| compound | symmetry | system | measured | method | result |
|---|---|---|---|---|---|
| Hg4SSe2Te | No. 160 | - | - | PET-MAD-S 1.6 (machine-learned potential) | C44 10.79 GPa; VRH Poisson's ratio 0.367; aggregate compressional wave velocity VP 2.835 km/s; S-wave velocity of the polycrystalline material 1.299 km/s; elastic-constant Debye temperature TD 139.9 K |
| Ta-W-Cu compound TaW6Cu | No. 123 | - | - | EAM (force field) | C44 133.5 GPa; VRH Poisson's ratio 0.286; aggregate compressional wave velocity VP 4.838 km/s; S-wave velocity of the polycrystalline material 2.649 km/s; elastic-constant Debye temperature TD 350.1 K |
| Ti6Pb2O | P-3m1 | - | - | PET-MAD-S 1.6 (machine-learned potential) | C44 42.77 GPa; VRH Poisson's ratio 0.342; aggregate compressional wave velocity VP 4.521 km/s; S-wave velocity of the polycrystalline material 2.216 km/s; elastic-constant Debye temperature TD 290.0 K |
| Cs2Ca2PAs | P4mm | - | - | MACE-MPA-0 (machine-learned potential) | C44 7.70 GPa; VRH Poisson's ratio 0.293; aggregate compressional wave velocity VP 3.312 km/s; S-wave velocity of the polycrystalline material 1.792 km/s; elastic-constant Debye temperature TD 181.8 K |
| Sc-Ga-Al compound ScGa2Al2 | No. 139 | - | - | SevenNet-l3i5 (machine-learned potential) | C44 1.28 GPa; VRH Poisson's ratio 0.457 |
| TaTiSi2 (tantalum titanium silicide) | No. 166 | - | - | PET-MAD-S 1.6 (machine-learned potential) | C44 113.0 GPa; VRH Poisson's ratio 0.327; aggregate compressional wave velocity VP 5.433 km/s; S-wave velocity of the polycrystalline material 2.756 km/s; elastic-constant Debye temperature TD 361.4 K |
| Zr2Ti2W3N7 (zirconium titanium tungsten nitride) | No. 160 | - | - | PET-OMat-S (machine-learned potential) | C44 167.0 GPa; VRH Poisson's ratio 0.340; aggregate compressional wave velocity VP 6.384 km/s; S-wave velocity of the polycrystalline material 3.147 km/s; elastic-constant Debye temperature TD 478.6 K |
| BaMn2F6 (barium manganese fluoride) | No. 162 | - | - | MACE-MPA-0 (machine-learned potential) | C44 27.05 GPa; VRH Poisson's ratio 0.344; aggregate compressional wave velocity VP 4.645 km/s; S-wave velocity of the polycrystalline material 2.267 km/s; elastic-constant Debye temperature TD 291.0 K |
| RbMnBiCl6 (rubidium manganese bismuth chloride) | No. 149 | - | - | DFT-PBEsol | C44 6.44 GPa; largest single-site spin moment (m_max) 4.407 μB; magnetocrystalline anisotropy energy E_MCA (positive favors an easy axis) 0.019 meV per atom; magnetocrystalline anisotropy energy density (positive for an easy axis) 0.094 MJ/m³; orbital contribution to the magnetic moment of the most magnetic element 0.004 μB; VRH Poisson's ratio 0.331 |
| YRhH6 | R-3m | - | - | SevenNet-0 (machine-learned potential) | C44 13.31 GPa; VRH Poisson's ratio 0.382; aggregate compressional wave velocity VP 4.575 km/s; S-wave velocity of the polycrystalline material 2.000 km/s; elastic-constant Debye temperature TD 325.0 K |
| SmNiRuGe2 (samarium nickel ruthenium germanide) | No. 119 | - | - | MACE-MPA-0 (machine-learned potential) | C44 58.87 GPa; VRH Poisson's ratio 0.290; aggregate compressional wave velocity VP 4.443 km/s; S-wave velocity of the polycrystalline material 2.415 km/s; elastic-constant Debye temperature TD 309.4 K |
| Ta-Nb compound Ta4Nb3 | No. 191 | with the lattice vectors of Ta4V3 | - | PET-MAD-S 1.6 (machine-learned potential) | C44 70.27 GPa; VRH Poisson's ratio 0.331; aggregate compressional wave velocity VP 4.899 km/s; S-wave velocity of the polycrystalline material 2.465 km/s; elastic-constant Debye temperature TD 324.7 K |
| Nb-Zn-In compound Nb3ZnIn2 | No. 123 | - | - | SG4 | C44 97.32 GPa; VRH Poisson's ratio 0.320; aggregate compressional wave velocity VP 5.084 km/s; S-wave velocity of the polycrystalline material 2.615 km/s; elastic-constant Debye temperature TD 334.1 K |
| La2Ru4GeSb3 | No. 115 | - | - | SevenNet-0 (machine-learned potential) | C44 28.38 GPa; VRH Poisson's ratio 0.403; aggregate compressional wave velocity VP 4.272 km/s; S-wave velocity of the polycrystalline material 1.725 km/s; elastic-constant Debye temperature TD 209.9 K |
| Co-Ni-Pd compound CoNi3Pd2 | No. 156 | - | - | MACE-MPA-0 (machine-learned potential) | C44 63.05 GPa; VRH Poisson's ratio 0.326; aggregate compressional wave velocity VP 5.363 km/s; S-wave velocity of the polycrystalline material 2.725 km/s; elastic-constant Debye temperature TD 390.1 K |
| SnO2 (tin oxide) | No. 122 | - | SnO2 (P42/mnm): Poisson's ratio 0.29 (single crystal, Voigt-Reuss-Hill average of ultrasonic elastic constants), Debye temperature 570 K; SnO2 (cassiterite, P42/mnm): longitudinal speed of sound 6.95 km/s; SnO2 (rutile, P42/mnm): transverse speed of sound 3.818 km/s (298 K, Hill average from single-crystal constants, ultrasonic pulse) | MACE-MPA-0 (machine-learned potential) | C44 9.91 GPa; VRH Poisson's ratio 0.316; aggregate compressional wave velocity VP 3.083 km/s; S-wave velocity of the polycrystalline material 1.600 km/s; elastic-constant Debye temperature TD 187.7 K |